{"formula": "BST50", "sg": "#123", "xc": "MACE-MPA-0 (machine-learned potential)", "V/N [Å³/atom]": 12.7}
{"formula": "YGaO₃", "sg": "#161", "xc": "SevenNet-0 (machine-learned potential)", "V/N [Å³/atom]": 11.7}
{"formula": "YTaMo₃W", "sg": "#160", "xc": "PBE", "V/N [Å³/atom]": 18.5}
{"formula": "TaWSi4", "sg": "Cmmm", "xc": "SevenNet-l3i5 (machine-learned potential)", "V/N [Å³/atom]": 14.2}
{"formula": "Zr₄CrN₅", "sg": "#71", "xc": "PBEsol", "V/N [Å³/atom]": 11.2}
{"formula": "InGaO3", "sg": "Cm", "expt.": "InGaO3 (P63/mmc): volume 11.42 Å³/atom (diffraction)", "xc": "PBEsol", "V/N [Å³/atom]": 12.0}
{"formula": "wurtzite silver bromide", "expt.": "AgBr (Fm-3m): volume 24.07 Å³/atom (diffraction)", "xc": "PBEsol", "V/N [Å³/atom]": 28.9}
{"formula": "SiGe", "sg": "Cm", "xc": "PET-MAD-S 1.6 (machine-learned potential)", "V/N [Å³/atom]": 21.4}
{"formula": "PbMg₂I₃Br₃", "sg": "#6", "xc": "PET-OMat-S+D3(BJ) (machine-learned potential)", "V/N [Å³/atom]": 32.6}
{"formula": "Y2Sc3N5", "sg": "Immm", "xc": "PBE", "V/N [Å³/atom]": 12.9}
{"formula": "BaPbTi₂O₆", "sg": "#107", "xc": "PET-OMat-S+D3(BJ) (machine-learned potential)", "V/N [Å³/atom]": 13.0}
{"formula": "TiZrSn₂S₈", "sg": "#12", "xc": "PET-OMat-S (machine-learned potential)", "V/N [Å³/atom]": 23.4}
{"formula": "In₄SbAs₂P", "sg": "#111", "xc": "LAK", "V/N [Å³/atom]": 30.9}
{"formula": "Ca₂ZnN₂", "sg": "#139", "expt.": "volume 16.26 Å³/atom (diffraction)", "xc": "LDA", "V/N [Å³/atom]": 15.2}
{"formula": "Ca₄BiSbO", "sg": "#107", "xc": "revPBE+D3(BJ)", "V/N [Å³/atom]": 25.3}
{"formula": "PdSn₄", "sg": "#68", "expt.": "volume 23.55 Å³/atom (diffraction)", "xc": "PBEsol", "V/N [Å³/atom]": 23.6}
{"formula": "K₅Ba₂Sb₃", "sg": "#139", "xc": "PBEsol", "V/N [Å³/atom]": 42.9}
{"formula": "beta-germanium nitride", "sg": "#176", "xc": "PBE", "V/N [Å³/atom]": 12.7}
{"formula": "Ga2Al3P2As3", "sg": "R3m", "xc": "PBEsol", "V/N [Å³/atom]": 21.8}
{"formula": "SbVSe₄", "sg": "#10", "xc": "PBE+D3(BJ)", "V/N [Å³/atom]": 22.5}
{"formula": "Na₈Mg₃InPb₄", "sg": "#187", "xc": "PET-OMAD-S (machine-learned potential)", "V/N [Å³/atom]": 28.8}
{"formula": "SnSb₂Te₄", "sg": "#166", "expt.": "volume 31.94 Å³/atom (diffraction)", "xc": "rVV10", "V/N [Å³/atom]": 34.1}
{"formula": "BeCdHg2Zn4Se4Te4", "sg": "Fmm2", "xc": "PET-OMat-S+D3(BJ) (machine-learned potential)", "V/N [Å³/atom]": 26.7}
{"formula": "BiSbSe₂Te", "sg": "#160", "xc": "revPBE+D3(BJ)", "V/N [Å³/atom]": 28.1}